DFT results

formula, space group, case, functional, remark, mean atomic volume [Å3/atom], experiment
Mg2HgSe2Te, Cm, -, PET-OMat-S (machine-learned potential), -, 30.4, -
ordered Zn2PBr0.5Cl0.5, I-4, -, DFT (PBEsol), -, 22.2, -
VFe3, Pm-3m, -, MS-B86bl, doubtful, 11.8, -
NaZnSeH, R-3m, -, DFT-LDA, -, 16.8, -
V2ReS6, Cm, -0.75% [010] uniaxial strain, rVV10, -, 17.5, -
CuAuSn, I4/mmm, +3% (001) biaxial strain, HSE06 hybrid DFT, -, 18.9, -
AgNiI4, C2, -, DFT (PBEsol), -, 33.5, -
NiCuAl, Imma, at 1.5 GPa, rVV10, -, 12.7, -
Mn3ZnC2, P63/mmc, ↑↓↑↓ spin stacking of (11-20) planes, HSE06 hybrid DFT, -, 11.4, -
Sr2NiPtO6, P-3m1, -, DFT (PBEsol), -, 12.9, -
Ba2GeSe4, P21/m, +3% (100) biaxial strain, r2SCAN meta-GGA, -, 32.3, unstrained Ba2GeSe4 (P21/m): volume 30.72 Å³/atom (diffraction)
Be5Fe, F-43m, -3% uniaxial strain along [001], r2SCAN meta-GGA, -, 8.3, -
C16H28CuN2O2, C2/c, -, rVV10, doubtful: the cell isn't fully relaxed, 8.6, "volume 9.14 Å³/atom (173 K, diffraction)"
Be2CdSe3, Cc, -, PET-OMAD-S+D3(BJ) (machine-learned potential), -, 19.3, -
NbPd, P4/nmm, -, SCAN, -, 16.4, -
Mg2TiSiN4, Pm, -, DFT (PBEsol), -, 11.5, -
LuMn4Cu3O12, Im-3, -, DFT (PBEsol), doubtful, 9.2, -
Sc4Co, I4/m, -, DFT (PBEsol), -, 20.0, -
Mg5RhZn, P4/mmm, -, r2SCAN meta-GGA, -, 19.5, -
Ga8N4P2SbAs, Cm, -, PET-OMat-S (machine-learned potential), -, 17.2, -
rock salt HfC, -, -, PET-OMat-S (machine-learned potential), -, 12.5, -
Pb2MgSnS4, R-3m, -, DFT-LDA, -, 22.5, -
MoPt2Cd, P4/mmm, -, PET-OMat-S (machine-learned potential), -, 16.5, -
Ba3Ti2O7, Imm2, -, DFT (PBEsol), -, 14.0, -